First-principles data

zinc-blende magnesium sulfide by MS2 -> volume 22.5 Å³/atom [expt.: MgS (Fm-3m): volume = 17.61 Å³/atom (diffraction)]
Pb4Ga4GeS12 (P-421c), on the r2SCAN structure by HSE06 -> calculated band gap 3.14 eV [expt.: band gap = 2.35 eV (optical spectrum)]
full-Heusler Ni2MnSn by B3LYP -> spin moment of Ni 0.15 μB, spin moment of Mn 4.07 μB
inverse spinel cobalt gallate (Imma, No. 74) by PBE -> volume 10.6 Å³/atom
full-Heusler Ru2MnGe by vdW-DF3-opt2 -> formation energy -0.23 eV/atom
KTO (Pm-3m, No. 221) by rev-vdW-DF2 -> elastic constant C33 441 GPa, elastic constant C44 100 GPa, elastic constant C66 100 GPa [expt.: C44 = 109 GPa (cubic, single crystal, 298 K)]
chalcopyrite zinc germanium phosphide (I-42d, No. 122) by LAK -> elastic constant C33 128 GPa, elastic constant C44 68.5 GPa, elastic constant C66 67.9 GPa
orthorhombic cesium lead bromide by rev-vdW-DF2 (remark: it relaxed far from the starting structure) -> lattice constant a 8.510 Å, lattice constant b 11.783 Å, lattice constant c 7.893 Å [expt.: a = 5.874 Å (perovskite, on the paper's own axes)]
Tl2O (R-3m) by PBE -> volume 25.2 Å³/atom [expt.: volume = 22.51 Å³/atom (diffraction)]
PdSn2 (I4_1/acd, No. 142) by PBE -> formation energy -0.38 eV/atom [expt.: formation enthalpy = -150 kJ/mol (at 300 K, by direct drop calorimetry)]
pyrochlore lanthanum hafnate by PBEsol (remark: the highest of several) -> LO phonon at Γ 637 cm⁻¹
cubic aluminum phosphide by OFR2 -> longitudinal speed of sound 8.03 km/s, transverse speed of sound 4.54 km/s, Debye temperature 546 K [expt.: Debye temperature = 687 K (300 K)]
KAg2SbS4 (I-42m, No. 121) by HSE06 -> lattice constant a 6.808 Å, lattice constant c 9.066 Å [expt.: a = 6.886, c = 8.438 Å (crystal structure determination)]
europium(III) tungstate (C2/c, No. 15) by revPBE -> volume 15.3 Å³/atom [expt.: volume = 13.89 Å³/atom (diffraction)]
frankdicksonite (barium fluoride) by BEEF-vdW -> calculated least direct gap 6.72 eV [expt.: smallest direct gap = 11.0 eV (fluorite, single crystal, Γ15-Γ1 interband transition, above exciton peak, reflection spectra)]
barium nickel tantalate (P-3m1, No. 164) by r2SCAN, corrected for spin-orbit coupling -> formation energy -3.05 eV/atom
potassium sulphate (Pnma, No. 62) by PBEsol -> volume 15.4 Å³/atom [expt.: volume = 15.17 Å³/atom (50 K, diffraction)]
rock-salt NaBr (Fm-3m) by B3LYP -> electronic permittivity 2.65 [expt.: electronic permittivity = 2.63]
tantalum (Im-3m, No. 229) by LDA -> longitudinal speed of sound 4.22 km/s, transverse speed of sound 1.98 km/s, Debye temperature 257 K [expt.: longitudinal speed of sound = 4159 m/s, or 4.159 km/s (293 K), transverse speed of sound = 2036 m/s (293 K), Debye temperature = 245 K (bcc, 298 K)]
ilmenite-type nickel(II) titanate by r2SCAN+U (remark: the highest of several in any direction; with HSE06's ε∞) -> LO phonon at Γ 788 cm⁻¹
α-MnAs (P63/mmc) by rVV10 -> volume 16.4 Å³/atom [expt.: MnAs (Pnma): volume = 16.73 Å³/atom (diffraction)]
LaSbS2Br2 (P2_1/c, No. 14) by PBE+D3 -> formation energy -1.36 eV/atom
pyrite-type RhSe2 (Pa-3) by r2SCAN -> volume 18.5 Å³/atom [expt.: volume = 17.84 Å³/atom (diffraction)]
Ti2GaN (P63/mmc) by SCAN -> volume 12.8 Å³/atom
osmium sesquisilicide (Pbcn, No. 60) by PBE0 -> volume 13.8 Å³/atom [expt.: volume = 13.74 Å³/atom (diffraction)]
Na2Ti2As2O (I4/mmm, No. 139) by optB86b-vdW -> magnetic moment 0.03 μB/atom
BeAlSiO4(OH) (P21/c) by vdW-DF-cx -> lattice constant a 4.650 Å, lattice constant b 14.366 Å, lattice constant c 4.804 Å, cell angle β 100.20 degrees [expt.: c = 4.633 Å (euclase, monoclinic, single crystal, 300 K, P21/a setting, single-crystal XRD, on the paper's own axes)]
A15 Nb3Al (Pm-3n) by r2SCAN+rVV10 -> cohesive energy 6.23 eV per atom
zinc-blende ZnS (F-43m) by PBEsol -> static dielectric constant 9.0 [expt.: static permittivity = 8.9 (300 K, oscillator fit to infrared reflectivity)]
Ba3InS4Cl (I4/mcm, No. 140) by HSE06 -> calculated least direct gap 4.00 eV
Na6Si3OS8 (P21/c) by r2SCAN -> volume 21.8 Å³/atom
delta-TiH2 (Fm-3m) by r2SCAN+D3 -> lattice constant a 4.376 Å [expt.: a = 4.44 Å (fcc, made by self-propagating combustion synthesis, X-ray diffraction)]